Simulation summary

compound; space group; case; functional; remark; result; experiment
NbHfSrBaO6; Pmmm, no. 47; -; SevenNet-0 (machine-learned potential); -; lowest zone-centre optic mode frequency (negative when imaginary) 40.85 cm^-1; -
fcc copper; -; +2% uniaxial strain along [111]; PBEsol; -; cell volume per atom 11.4 Å³/atom; unstrained Cu (Fm-3m): volume 11.58 Å³/atom (diffraction)
MnHg2Ga2; Fmmm; -3.6% biaxial strain in the (001) plane, other dimensions held; PBE; not the ground state; net magnetization 0.20 μB per atom; -
NbTaLi2O6; R-3, no. 148; +1.5% biaxial strain in the (0001) plane; MACE-MPA-0 (machine-learned potential); without LO-TO splitting; highest Γ-point phonon frequency 875 cm^-1; -
Al2SrSi2; P-3m1, no. 164; +2% uniaxial strain along [0001], other dimensions held; PBE; -; "density of states N(E) averaged over approximately E_F ± 0.2 eV 0.120 states/eV per atom; strain energy E_s 2.648 meV/atom; uniaxial stress (tension positive) 1.946 GPa"; -
AgRuO3; Fd-3m, no. 227; +1.5% uniaxial strain along [111]; LDA; -; calculated energy band gap 0.00 eV; -
Ga8Te3Se3S2; Cm; +4.5% uniaxial strain along [010]; PBE+D3(BJ); -; "length of lattice vector a 32.62 Å; b 4.031 Å; c 6.565 Å; calculated density 4.840 g/cm3; average nearest-neighbor distance 2.476 Å; d_min(Te–first shell) 2.645 Å"; -
B1 lithium chloride; -; -; HSE06; -; calculated energy band gap 7.98 eV; band gap 9.4 eV
Bi2HfSrSb2; Aem2, no. 39; +3% biaxial strain in the (100) plane; PBEsol; doubtful; strain energy E_s 16.40 meV/atom; -
Ti2CN; Pmm2, no. 25; +1.6% uniaxial strain along [010], other dimensions held; PBE; -; calculated energy band gap 0.00 eV; -
AlZr3; Pm-3n, no. 223; -; PBEsol; -; "calculated density 6.072 g/cm3; average nearest-neighbor distance 2.820 Å; length of lattice vector a 5.479 Å; Zr-site bond length averaged over the 14 nearest neighbours 3.183 Å"; AlZr3 (Pm-3m): density 5.971 g/cm³ (X-ray density)
Zr4S4Te3Se; -; isolated sheet, on the lattice of Sn4S4Te3Se; PBEsol; doubtful; CBM depth below vacuum 4.82 eV; -